Calculated properties

crystal; space group; system; method; remark; result; measured
Zn2AgLi3Ge2O8; No. 16; -; DFT (r2SCAN); -; "calculated density 4.77 g/cc; energy relative to competing phases 41 meV/atom; crystal binding energy relative to isolated atoms 4.32 eV atom⁻¹"; -
CoHf3Te6; R-3; -; DFT (r2SCAN); -; "largest atomic magnetic moment 1.85 μ_B; μ0M 0.00 T; magnitude of the spin polarisation P at the Fermi energy 0.00 %; energy by which FM order is favored over the best competing order -6 meV per magnetic atom"; -
PtIr2Ge7(111) slab; No. 139; -; DFT (r2SCAN); -; surface formation energy 0.7 J m-2; -
TmIG (Fe5Tm3O12); -; -; r²SCAN+U+rVV10; 4f moments left out; net spin moment 0.2 Bohr magnetons per atom; saturation moment per atom 0.06 μB (garnet, 0 K)
K2TiO3 (potassium metatitanate); No. 9; -; DFT (r2SCAN); -; formation energy -2.6 eV atom⁻¹; K2TiO3 (Cmcm): formation enthalpy -1610 kJ/mol, or -2.781 eV/atom
ScTiCo2Si2; P21/m; (101) surface; DFT (r2SCAN); -; surface formation energy 1.8 J m-2; -
VK2RbSe3S; No. 62; -; r²SCAN+rVV10; -; net spin moment 0.0 Bohr magnetons per atom; -
Sr4Be4P4O19H3F; No. 1; -; hybrid DFT (HSE06); -; atomic volume 11 Å3/atom; -
AlGa26NbTi8BaO5(001) slab; No. 107; -; RPBE; -; "RPBE-calculated hydrogen adsorption energy ΔE_H* 0.16 eV; OH adsorption energy using the revised PBE functional of Hammer, Hansen and Nørskov -0.04 eV"; -
HgCd3TeS3; Cm; -; r²SCAN+rVV10; -; atomic volume 27 Å3/atom; -
MgFe2O4 (magnesium ferrite); No. 63; -; DFT (r2SCAN); -; bulk modulus B0 189 GPa; MgFe2O4 (inverse spinel, Fd-3m): bulk modulus 182 GPa (powder)
HgTa3; No. 129; -; DFT (r2SCAN); -; bulk modulus B0 153 GPa; -
CdCN2; R-3m; -; hybrid DFT (HSE06); -; calculated band-gap energy 3.6 eV; -
Fe2CoRu; F-43m; -; DFT (r2SCAN); -; "largest atomic magnetic moment 3.08 μ_B; μ0M 2.14 T; magnitude of the spin polarisation P at the Fermi energy 34 %; energy by which FM order is favored over the best competing order 160.7 meV per magnetic atom"; -
Mg2CaLi2GeTe2; No. 166; -; r²SCAN+rVV10; -; net spin moment 0.0 Bohr magnetons per atom; -
SnZn3Cu2Ni2; No. 194; -; RPBE; −0.34 eV on another face; RPBE-calculated hydrogen adsorption energy ΔE_H* -0.12 eV; -
In3ScO6; No. 146; -; DFT (r2SCAN); -; "hydrogenic donor binding energy 26.2 meV; donor Bohr radius 20.1 Å; total (electronic + ionic) dielectric constant ε0 for screening of a point charge 13.6"; -
LaY3Se4; P63/mmc; neutral Se vacancy; r²SCAN+rVV10; -; vacancy-induced change in total magnetic moment 0.00 μ_B; -
Mo3CuTe6; No. 156; -; r²SCAN+rVV10; -; formation energy -0.1 eV atom⁻¹; -
PtCu2I3; No. 44; -; DFT (r2SCAN); -; atomic volume 28 Å3/atom; -
ZnAl4As2Se4; C222; -; G0W0 from r²SCAN (with r²SCAN's spin-orbit coupling added); -; "calculated spin-orbit-corrected G0W0 minimum direct gap 3.04 eV; calculated difference between the direct and fundamental band gaps (G0W0+SOC) 0.00 eV"; -
InTa13S2; No. 123; -; DFT (r2SCAN); -; "calculated density 14.12 g/cc; energy relative to competing phases 51 meV/atom; crystal binding energy relative to isolated atoms 7.21 eV atom⁻¹; electronic DOS g(EF) 0.91 per eV per atom"; -
Bi2Sr5Te2; No. 146; -; r²SCAN+rVV10; -; bulk modulus B0 34 GPa; -
B14As3P11; P-4m2; interstitial H; r²SCAN+rVV10, against HSE06's band edges; -; "deepest defect level measured from the nearest band edge 0.68 eV; donor ionisation energy (EC − ED) 0.68 eV; acceptor energy level EA measured from the top of the valence band 0.90 eV; defect formation energy of interstitial hydrogen in the +1 charge state for EF at the top of the valence band 2.51 eV"; -